DFT results

1. SbNbP2Cl2 (space group P3m1): PBE+D3(BJ) D(E) averaged from about 0.2 eV below to about 0.2 eV above EF 0.542 states/eV per atom
2. PbTiSr2O6 (space group Fm-3m): DFT (PBE) V/N 13.9 Å³ per atom
3. sodium monoxide (Na2O) (space group Pn-3m): HSEsol computed VBM–CBM gap 1.80 eV
4. ordered Cd0.2Mg0.8O (space group I-4m2): DFT (PBEsol) cell parameter a 3.298 angstrom, cell parameter along the c axis 23.37 angstrom, ρ_calc 3.783 g/cm³, average distance from each atom to its closest neighbor 2.001 angstrom, shortest Cd nearest-neighbour distance 2.187 angstrom, longest center-to-vertex distance in the Cd coordination polyhedron 2.187 angstrom
5. Pb3Si3N8 (space group R3): DFT (PBEsol) ρ_calc 7.580 g/cm³, average distance from each atom to its closest neighbor 1.839 angstrom, cell parameter a 9.817 angstrom, cell parameter along the c axis 6.441 angstrom, mean bond length between the Pb site and its 4 nearest neighbours 2.109 angstrom
6. tungsten(IV) sulfide (WS2), freestanding sheet, biaxially strained in plane by -0.8%: GFN1-xTB (tight binding) ΔE vs. the undeformed cell 1.693 meV/atom, mean normal membrane stress (tension positive) -1.156 N/m
7. LiBiO2 (space group R-3m): SevenNet-l3i5+D3(BJ) (machine-learned potential) (remark: doubtful: the cell is unstable against strain in DFT) bulk modulus K 82 GPa
8. zirconium(IV) silicate (ZrSiO4) (space group P-3m1): DFT (PBE) (remark: doubtful) V/N 23.0 Å³ per atom; vs experiment: ZrSiO4 (I41/amd): volume 10.95 Å³/atom (diffraction)
9. Zr4ZnPbC2 (space group P-6m2): MACE-MPA-0 (machine-learned potential) bulk modulus K 109 GPa
10. luzonite Al0.25Ga0.75As (space group P-43m): PBEsol+D3 bulk modulus K 73 GPa
11. NbTi2MoS8 (space group P-6m2): PBE+D3(BJ) heat of formation -1.16 eV per atom
12. AlGa3In2N6 (space group Cm): MACE-MPA-0+D3(BJ) (machine-learned potential) Debye temperature ΘD from the average sound velocity 524.5 K
13. In3Ag5Cu2 (space group Pm), at p = 6 GPa: DFT (PBE) D(E) averaged from about 0.2 eV below to about 0.2 eV above EF 0.311 states/eV per atom
14. ordered Mg0.25Cd0.75S (space group Pm), at the lattice parameters of MgZn3S4: DFT (PBEsol) electron band mass 0.19 m_e
15. AlGa2N2As (space group P3m1): DFT (r2SCAN) D(E) averaged from about 0.2 eV below to about 0.2 eV above EF 0.161 states/eV per atom
16. Al5CuRu4 (space group P-6m2): DFT (PBE) (remark: doubtful: it includes the strain energy of another functional's geometry) heat of formation -0.38 eV per atom